DFT results

| Crystal | Symmetry | System | experiment | Theory | Result |
|---|---|---|---|---|---|
| Sc2InGaO6 (scandium indium gallium oxide) | R3, no. 146 | In_Sc^{0} (site 1 of 2), calculated in a cell of 40 atoms | - | HSE | calculated largest energy gap near the Fermi level 4.450 eV; calculated energy of the lowest unoccupied state relative to the highest occupied state 4.450 eV |
| Ta2O5 | Pmmn | - | Ta2O5 (Amm2): band gap 4.0 eV (powder, diffuse reflectance) | GGA-PBE | calculated minimum direct band gap 2.935 eV |